GLLB-SC run on SiO2 (space group Ama2), +2% biaxial strain in the (100) plane, other dimensions held finished: m_e* = 0.60 m_0; vs observed: SiO2 (amorphous): electron mass = 0.5 m_e (film, tunnelling effective mass, thermally grown thin oxide, Fowler-Nordheim tunnelling)
PBEsol run on hexagonal diamond tin, -1% biaxial strain in the (11-20) plane finished: electronic DOS in a window of about ±0.2 eV centered on the Fermi energy = 0.050 states/eV per atom, elastic strain energy = 1.870 meV/atom, average in-plane stress (tensile positive) = -0.859 GPa
LDA run on HfTi3O8 (space group C222), -1.2% uniaxial strain along [010] finished: m_e* = 0.61 m_0
PBE run on MnFe3PdNi3 (space group P4mm), -1% uniaxial strain along [110] finished: electronic DOS in a window of about ±0.2 eV centered on the Fermi energy = 0.752 states/eV per atom, spin polarization near the Fermi level = -51.35 %, maximum site-projected spin moment = 3.462 μB, elastic strain energy = 0.484 meV/atom, uniaxial stress (tension positive) = -1.174 GPa
CHGNet 0.3.0 (machine-learned potential) run on Cd2Mg2S3Te (space group Pmmm) finished: mean atomic volume = 21.7 Å³ per atom
PBE0@PBE run on LiCaGaF6 (space group No. 163) finished: calculated E_g^dir = 9.506 eV
LDA run on MgPbSSe (space group No. 160) finished: heat of formation = -1.03 eV/atom
PBEsol+D3 run on RbClF2 (space group No. 166) finished: mean atomic volume = 18.9 Å³ per atom
PBEsol run on InAlB2Sb4 (space group Cm) finished: d_min(Sb–first shell) = 2.269 Å, longest center-to-vertex distance in the Sb coordination polyhedron = 2.703 Å
PBEsol run on TiMoCo2 (space group No. 65) finished: density ρ = 8.710 g/cm3, average nearest-neighbor distance ⟨d_NN⟩ = 2.575 Å, unit-cell parameter a = 5.312 Å, unit-cell edge length b = 7.005 Å, lattice constant c = 2.681 Å, mean distance d_avg of the 12 nearest atoms from the Ti site = 2.606 Å
PBE run on BiAl3O6 (space group R3) finished: stiffness matrix element C13 = 81.77 GPa, stiffness matrix element C33 = 291.8 GPa, stiffness matrix element C44 = 73.09 GPa, Poisson's ratio (Voigt–Reuss–Hill average) = 0.285, polycrystalline P-wave velocity = 6.799 km/s, polycrystalline shear wave velocity = 3.731 km/s
PBEsol run on PbSc2ZrO6 (space group No. 121) finished: mean atomic volume = 12.4 Å³ per atom
PBEsol run on L10 NiPt finished: bare c-axis plasma frequency ω_p,c = 6.812 eV, orientation-averaged ρλ product = 4.771 10⁻¹⁶ Ω m², basal-plane resistivity scaling figure of merit (ρ_0λ) = 4.754 10⁻¹⁶ Ω m², ρλ along the c-axis = 4.805 10⁻¹⁶ Ω m²
MEAM (force field) run on Ni3Fe (space group No. 225) finished: mean atomic volume = 11.3 Å³ per atom; vs observed: Ni3Fe (Pm-3m): volume = 11.14 Å³/atom (diffraction)
r2SCAN run on CsCl-type ruthenium monosilicide (space group No. 221) (remark: doubtful) finished: electronic DOS in a window of about ±0.2 eV centered on the Fermi energy = 0.108 states/eV per atom
r2SCAN+D3(BJ) run on Re2S2SeTe (space group P3m1) finished: mean atomic volume = 20.0 Å³ per atom
PBE+D3(BJ) run on MgCdSn2O6 (space group R3), +1.8% shear strain between [11-20] and [0001] finished: hole effective mass m_h* harmonically averaged over directions = 2.233 m_0, elastic strain energy = 0.610 meV/atom, shear stress τ = 0.847 GPa
PET-OMAD-S (machine-learned potential) run on Sc4Ga3PN8 (space group No. 6) finished: wavenumber of the lowest-lying optical phonon at the Brillouin zone centre (negative if imaginary) = 95.90 cm-1
LDA run on copper gallium disulfide (space group No. 123), -2.4% uniaxial strain along [001] finished: mean atomic volume = 14.7 Å³ per atom; vs observed: unstrained CuGaS2 (I-42d): volume = 18.72 Å³/atom (diffraction)
PET-OMat-S (machine-learned potential) run on Re3P (space group I-42m) (remark: without LO-TO splitting) finished: ω_max(Γ) = 464 cm-1
LDA run on Cu2In2SSe3 (space group C2), +1.5% biaxial strain in the (100) plane finished: mean atomic volume = 22.8 Å³ per atom
PBE+D3(BJ) run on In3GaSe4 (space group No. 156), -1% biaxial strain in the (11-20) plane finished: unit-cell parameter a = 3.938 Å, lattice constant c = 16.43 Å, density ρ = 5.453 g/cm3, average nearest-neighbor distance ⟨d_NN⟩ = 2.608 Å, d_min(Se–first shell) = 2.525 Å, longest center-to-vertex distance in the Se coordination polyhedron = 2.643 Å
LDA run on HfZrTaSe6, 2D sheet finished: electronic DOS in a window of about ±0.2 eV centered on the Fermi energy = 0.331 states/eV per atom
LDA run on CuS (space group P42/mmc), +1% uniaxial strain along [110] finished: electronic DOS in a window of about ±0.2 eV centered on the Fermi energy = 0.389 states/eV per atom, average band velocity magnitude at E_F = 6.302 10⁵ m/s, elastic strain energy = -0.163 meV/atom, uniaxial stress (tension positive) = -0.293 GPa